DFT-HSE06 predicts that tetragonal SrSO4 (No. 88) has a theoretical band-gap energy of 7.93 eV. r²SCAN+rVV10 gives Rb2LiDyBr6 (Fm-3m) a volumetric mass density of 4.25 g/cm^3 and an energy relative to the most stable decomposition products of 9 meV/atom. DFT-r2SCAN gives tetragonal Nb2MnSi2 (No. 127) a cell volume per atom of 15.0 A^3/atom. r²SCAN+rVV10 gives MgSn3Br8 (R-3m) a cell volume per atom of 31.7 A^3/atom. r²SCAN+rVV10 predicts that LiAlC (F-43m) has a cell volume per atom of 9.7 A^3/atom. DFT-r2SCAN predicts that AlBN2 (P21/c) has a volumetric mass density of 2.84 g/cm^3, an energy relative to the most stable decomposition products of 160 meV/atom and an atomisation energy per atom of 6.18 eV atom⁻¹. DFT-r2SCAN predicts that rhombohedral NiGeO3 (No. 148) has a bulk modulus B of 218 GPa. DFT-r2SCAN gives orthorhombic EuNiGa (No. 62) a volumetric mass density of 8.18 g/cm^3, an energy relative to the most stable decomposition products of 30 meV/atom, an atomisation energy per atom of 3.66 eV atom⁻¹ and a DOS at the Fermi level of 0.87 per eV per atom. DFT-r2SCAN gives orthorhombic LiMnO2 a cell volume per atom of 9.1 A^3/atom. Measurements on it find a volume of 9.26 Å³/atom (diffraction). DFT-r2SCAN gives tetragonal Ag2HgGeTe4 (No. 82) a net magnetization of 0.00 μ_B/atom. DFT-r2SCAN gives rhombohedral CsGdAlCl7 (No. 148) a maximum on-site magnetic moment of 6.95 μ_B, a volume magnetization μ0M of 0.00 T and an energy of the lowest non-ferromagnetic order relative to the ferromagnetic state of -2 meV per magnetic atom. DFT-r2SCAN gives trigonal CaCd2As2 (No. 164) a volumetric mass density of 5.69 g/cm^3, an energy relative to the most stable decomposition products of -86 meV/atom and an atomisation energy per atom of 2.74 eV atom⁻¹. Experiment gives it a density of 5.74 g/cm³ (CaAl2Si2 type, X-ray density, X-ray diffraction).